Calculated properties

DFT-r2SCAN run on Cu8H (copper hydride) in Fm-3m, No. 225, ISPIN = 1 finished: volume = 10.4 Å³ per atom
DFT-r2SCAN run on Fe-Ga-Al compound Fe4GaAl3 in Pmmm, No. 47 finished: density = 6.08 g/cm³, energy above competing phases = -4 meV/atom, cohesive energy = 4.26 eV/atom, states at Fermi level = 0.22 per eV per atom
r2SCAN+rVV10 run on MgSnAsP in I212121, No. 24 finished: calculated band gap = 1.39 eV
r2SCAN+rVV10 run on palmierite-type Sr3(PO4)2 finished: bulk modulus = 103 GPa [experiment: bulk modulus = 89.5 GPa (powder, room-temperature synchrotron XRD in multianvil press to 20 GPa)]
DFT-r2SCAN run on La2GaSe (lanthanum gallium selenide) in Cmcm, No. 63, neutral V_La center finished: change of the net moment by a vacancy = 0.00 μB
the study of doping limits (r2SCAN, against HSE06's band edges) run on AgCuAl2S4 (silver copper aluminum sulfide) in I-42m, No. 121 finished: n-type doping limit below the conduction-band bottom = 1.29 eV, p-type doping limit above the valence-band top = -0.25 eV
r2SCAN+rVV10 run on SrGa2As2 in R-3m finished: mean surface energy of the equilibrium shape = 0.61 J/m², share of the equilibrium shape on its main form of face = 98 %, flatness of the equilibrium shape = 1, elongation of the equilibrium shape = 1.28, sphericity of the equilibrium shape = 0.80, formation energy of a 5 nm particle = -0.641 eV per atom
DFT-r2SCAN run on Be2Ge2As3P in C2, No. 5 finished: density = 4.54 g/cm³, energy above competing phases = 3 meV/atom, cohesive energy = 3.68 eV/atom
TASK run on chalcopyrite CaGeN2 finished: calculated band gap = 4.30 eV
DFT-HSE06 run on ZrSnTe4 in Cmc21 finished: calculated band gap = 0.62 eV
DFT-r2SCAN run on Bi2TiO5 (bismuth titanium oxide) in Cmc21, No. 36 finished: volume = 15.5 Å³ per atom
r2SCAN+rVV10 run on La-Zn-Ga compound LaZn4Ga3 in P4/mmm, No. 123 finished: elongation of the equilibrium shape = 1, flatness of the equilibrium shape = 1.06, share of the equilibrium shape on its main form of face = 41 %, mean surface energy of the equilibrium shape = 1.27 J/m², formation energy of a 5 nm particle = -0.191 eV per atom, sphericity of the equilibrium shape = 0.96
r2SCAN+rVV10 run on Ti4CoN2 (titanium cobalt nitride) in Cmcm, No. 63 (remark: the magnetic order is undecided) finished: net moment = 0.00 μB per atom
DFT-r2SCAN run on Li-Ir-Ga compound LiIrGa in P63/mmc, No. 194 finished: net moment = 0.00 μB per atom
the study of a defect (r2SCAN+rVV10, against HSE06's band edges) run on Sr2AuP (strontium gold phosphide) in P21/m, No. 11, Fe_Au center finished: defect's formation energy in mid-gap, under the growth that favours it = 1.71 eV
DFT-r2SCAN run on AlTaO4 (aluminum tantalum oxide) in P2/c, No. 13, (011) surface plane finished: surface energy = 1.29 J/m²
DFT-r2SCAN run on TaNb4Ni4P4 (tantalum niobium nickel phosphide) in I4/m, No. 87 finished: net moment = 0.00 μB per atom
r2SCAN+rVV10 run on Sn2As2Te5 in P-3m1, No. 164 finished: shear modulus = 27 GPa, Young's modulus = 66 GPa
r2SCAN+U run on Fe11O12 (iron oxide) in P-1, No. 2, (20-1) surface plane finished: ionization potential = 4.07 eV
DFT-r2SCAN run on Ti4N3 (titanium nitride) in R-3m, No. 166 finished: elongation of the equilibrium shape = 1.07, flatness of the equilibrium shape = 1, share of the equilibrium shape on its main form of face = 88 %, mean surface energy of the equilibrium shape = 1.767 J/m², formation energy of a 5 nm particle = -1.576 eV per atom, sphericity of the equilibrium shape = 0.82
DFT-HSE06 run on Ga3O3N in R-3m, No. 166 finished: calculated least direct gap = 3.43 eV, calculated band gap with spin-orbit coupling = 3.42 eV
DFT-HSE06 run on GaNb3O9 in Pmc21 finished: calculated band gap = 4.05 eV
r2SCAN+rVV10 run on Hf3Se5 in P31m finished: shear modulus = 17 GPa, Young's modulus = 44 GPa
DFT-r2SCAN run on Sr2IrO4 in I41/acd, (001) surface finished: adsorption energy of H by r2SCAN = -0.15 eV, adsorption energy of CH3 by r2SCAN = 1.19 eV, adsorption energy of H less that of CH3 by r2SCAN = -1.35 eV